Compound	Symmetry	experiment	Functional	Remark	Net magnetic moment [μB/atom]
TmPdPb	P6̄2m	-	DFT (PBE)	4f moments left out	0.0
orthorhombic CsAgCl₂	-	-	HSEsol	-	0.0
Cs2Os2O9	R-3m	-	r2SCAN meta-GGA	-	0.0
ScNi₂Ga	Pnma	-	DFT (PBE)	-	0.0
MnF₂ (manganese(II) fluoride)	Fd3̄m	-	r²SCAN+U	-	0.0
V₂ON	R3̄m	-	DFT (PBE)	-	0.0
K₇Au₆	I4/mmm	-	DFT (PBE)	-	0.0
IOF₃ (iodosyl trifluoride)	Cm	-	r²SCAN+rVV10	-	0.0
TmScPt4Sn2	P4/mmm	-	DFT (PBE)	4f moments left out	0.0
Cs6AuSbPo	Imm2	-	r²SCAN+rVV10	-	0.0
zircon-type LuCrO₄	-	-	r2SCAN meta-GGA	-	0.2
CaEu2WO6	R-3	-	r²SCAN+rVV10	-	1.4
SmIn₆Sb	Cmcm	-	r2SCAN meta-GGA	4f moments left out	0.0
CdFe₂F₆	C2/m	-	DFT (PBE)	-	0.0
TiVRh₄Ga₂	P4/mmm	-	DFT (PBE)	-	0.2
LiCd9Ti4Cl26	R3	-	r²SCAN+U+rVV10	the magnetic order is undecided	0.1
BaSe (barium selenide)	Cmcm	-	r²SCAN+rVV10	-	0.0
KTiF3	R-3c	-	r²SCAN+U	the magnetic order is undecided	0.0
NaMoSi₂O₆	I4/m	-	r2SCAN meta-GGA	-	0.0
NiV₂O₆ (nickel metavanadate)	P3̄1m	-	DFT (PBE)	-	0.0
KTcO₂F	P4/mmm	-	r2SCAN meta-GGA	-	0.0
SbCH₂Cl₃	P2₁/m	-	r²SCAN+D4	-	0.0
Ta₂MoN	P6₃/mmc	-	DFT (PBE)	-	0.0
K3Ni2Cl2F5	I4/mmm	-	r²SCAN+U	-	0.0
ScFe2	Fd-3m	ScFe2 (P63/mmc): net moment = 0.773 μB/atom (at 4 K, from magnetisation isotherms, on a powder)	DFT (PBE)	-	0.9
K₃MnSbCO₃	P2₁	-	r2SCAN meta-GGA	-	0.0
YAlI	P-3m1	-	r²SCAN+rVV10	-	0.0
LiCu₃Ru₂O₆	C2/m	-	r2SCAN meta-GGA	-	0.0
CsAu2As	P4/nmm	-	r2SCAN meta-GGA	-	0.0
KMnP	P4/nmm	-	DFT (PBE)	-	0.0
Li₂NiMnO₄	P2/c	-	r²SCAN+U	-	0.0
KAgF₃ (potassium trifluoroargentate(II))	P2₁/c	-	r2SCAN meta-GGA	the magnetic order is undecided	0.0